According to GGA-PBEsol, the point defect In_Ti in TiMg2GeO6 (#146) (substituted fraction x = 1/4) has a cell length a of 5.058 Å, a cell parameter along the c axis of 13.78 Å, a ⟨d⟩ from the doped site to its 6 NNs of 2.136 Å and a ΔV_atom/V_atom of 1.797 %. At the DFT-LDA level, Bi5SbTe9 (#8) shows a calculated direct band gap of 0.308 eV. According to GGA-PBEsol, the (110) surface of B2 AlPt (Pm-3m) (13.0 Å film) has an electronic density of states near the Fermi level (within about 0.2 eV) of 0.347 states/eV per atom. According to GGA-PBE, a (11-20)-oriented surface of HgCd2S2Se (#156) (slab thickness = 8.6 Å) has a conduction band minimum below the vacuum level of 4.6 eV. According to MACE-MPA-0 (machine-learned potential), the point defect S_Se in La2O2Se (#164) (substituted fraction x = 1/6) has a ΔE_sub of -0.2 eV. According to GGA-PBEsol, O'3-NiNaO2 (#12) has a V/N of 10 Å3/atom. In the lab, NiNaO2 (C2/m) shows a volume of 9.98 Å³/atom (diffraction). At the MACE-MPA-0 (machine-learned potential) level, a two-dimensional (2D) nanosheet of SnVS4 (#10) (1 monolayer) (remark: doubtful: it includes the strain energy of another functional's geometry) shows an E_f of -0.5 eV per atom. At the SCAN level, PbSnCs2Cl3Br3 (#6) shows a hole eff. mass (directional harmonic avg.) of 0.217 m₀. At the PBE+D3(BJ) level, a (001)-oriented surface of rock-salt ZnO (#225) (slab thickness = 4.3 Å) shows a γ_surf of 1.0 J m-2. According to MACE-MPA-0+D3(BJ) (machine-learned potential), the point defect Se_Sb in GaAlSbBi (#160) (substituted fraction x = 1/7) has a ΔE_sub of -0.4 eV. According to DFT-LDA, Cd substituting for Al (next to 6 Ni) in PtNi2CuAl6 (P3m1) (1 in 18) (remark: doubtful: it includes the strain energy of another functional's geometry) has a ΔE_sub of 1.4 eV. At the GGA-PBE level, a two-dimensional (2D) nanosheet of CdGeBr6 shows a CBM effective mass of 1.55 m₀. According to GGA-PBEsol, a sheet of HfZrTaS6 (remark: doubtful) has an electronic density of states near the Fermi level (within about 0.4 eV) of 0.324 states/eV per atom. According to optB88-vdW, Bi substituting for Te (next to 3 Mo) in WMoS2Te2 (P3m1) (1 in 8) has a calculated largest gap near EF of 0.351 eV and a calculated ε(lowest unoccupied) − ε(highest occupied) of 0.000 eV. According to r²SCAN, α-Al11La3 has an electronic density of states near the Fermi level (within about 0.4 eV) of 0.334 states/eV per atom. At the PBE+D3(BJ) level, a two-dimensional (2D) nanosheet of Ta2PdS2Se4 (#12) (1 monolayer) shows an E_f of -0.6 eV per atom. According to GGA-PBEsol, the point defect In_Si (4-fold site) in CuZrSi2 (#129) (substituted fraction x = 1/16) has a ΔE_sub of 1.7 eV. At the HSE06@PBE level, a (100)-oriented surface of In2SeS (#31) (slab thickness = 4.1 Å) shows a calculated electronic band gap of 1.7 eV. At the PBE+rVV10L level, a sheet of WSeTe (P-3m1) (3 layers) (remark: doubtful) shows a conduction band minimum below the vacuum level of 3.8 eV. At the r²SCAN level, a (110)-oriented surface of zinc-blende CdO (slab thickness = 7.2 Å) shows a γ_surf of 0.9 J m-2. Experiment gives CdO (Fm-3m) a mean surface energy of 0.5 J/m² (rough surface enthalpy from heat of dissolution of powder, heat of solution calorimetry). According to rSCAN, Zr substituting for Ta in TaNbO5 (P2/m) (1 in 4) has a calculated largest gap near EF of 2.490 eV and a calculated ε(lowest unoccupied) − ε(highest occupied) of 0.000 eV. According to GGA-PBEsol, the point defect Zr_Ta in bcc Ta (with 3.12% zirconium) has an electronic density of states near the Fermi level (within about 0.4 eV) of 1.288 states/eV per atom. According to RPBE, the (100) surface of SiO2 (P21) (13.1 Å film) has a conduction band minimum below the vacuum level of 4.7 eV. When SiO2 (phase not stated) is measured, the electron affinity is 0.9 eV. According to DFT-LDA, a (111)-oriented surface of ZnAl3 (#221) (slab thickness = 7.0 Å) (remark: doubtful) has an electronic density of states near the Fermi level (within about 0.2 eV) of 0.444 states/eV per atom.